SnMg3O [#221] / r²SCAN / mean atomic volume: 16.4 Å3/atom
Cd7Li [#225] / r²SCAN / mean atomic volume: 21.0 Å3/atom
PdIn [Pm-3m] / r²SCAN / mean atomic volume: 17.4 Å3/atom
TiSc3O6 [#148] / r²SCAN / mean atomic volume: 11.7 Å3/atom
Al5In3O12 [#230] / HSE06 / mean atomic volume: 10.3 Å3/atom
Nb4TiBaO13 [#63] / r²SCANh / mean atomic volume: 13.2 Å3/atom
ZnLaCsTe3 [#63] / r²SCAN+rVV10 / mean atomic volume: 38.2 Å3/atom [measured: volume 37.97 Å³/atom (153 K, diffraction)]
Ni4DySi [#65] / r²SCAN / mean atomic volume: 13.2 Å3/atom
Be2Pt3Li [#123] / r²SCAN / mean atomic volume: 11.6 Å3/atom
Be2LiNa2F7 [#113] / r²SCAN+rVV10 / mean atomic volume: 11.1 Å3/atom [measured: volume 11.63 Å³/atom (diffraction)]
InNbHfC [#164] / r²SCAN / mean atomic volume: 16.7 Å3/atom
ZnMg3Se4 [#121] / r²SCAN / mean atomic volume: 25.4 Å3/atom
Dy4S3 [#166] / r²SCAN+rVV10 / mean atomic volume: 22.8 Å3/atom
MnP-type platinum monogermanide [#62] / r²SCAN+rVV10 / mean atomic volume: 16.2 Å3/atom [measured: volume 16.08 Å³/atom (diffraction)]
ZnPt3O6 [Cmmm] / HSE06 / mean atomic volume: 11.1 Å3/atom
VTi2 [#139] / PBEsol / mean atomic volume: 15.3 Å3/atom
Al4Zn [#166] / r²SCAN / mean atomic volume: 15.7 Å3/atom
Ni6SiAs [P4/mmm] / r²SCAN / mean atomic volume: 10.8 Å3/atom
AgPtPS2 [Cmc21] / HSE06+D3 / mean atomic volume: 17.6 Å3/atom
Ge2As2Te5 [#164] / rev-vdW-DF2 / mean atomic volume: 27.7 Å3/atom
Ta3NaO8 [#14] / HSE06 / mean atomic volume: 12.1 Å3/atom [measured: Ta3NaO8 (Ibam): volume 11.05 Å³/atom (diffraction)]
Ge2Te3 [#5] / r²SCAN / mean atomic volume: 36.0 Å3/atom
Li3MgGa2 [C2/m] / r²SCAN / mean atomic volume: 17.3 Å3/atom
BiAlTeO6 [P312] / r²SCAN / mean atomic volume: 12.4 Å3/atom